Calculated properties

Crystal; Space group; System; Method; V/N [Å³/atom]; lab value
zinc blende ZnSe; -; -; revPBE; 25.0; volume 22.76 Å³/atom (diffraction)
In2GaYN4; Pm; -1% uniaxial strain along [001]; SevenNet-l3i5 (machine-learned potential); 15.4; -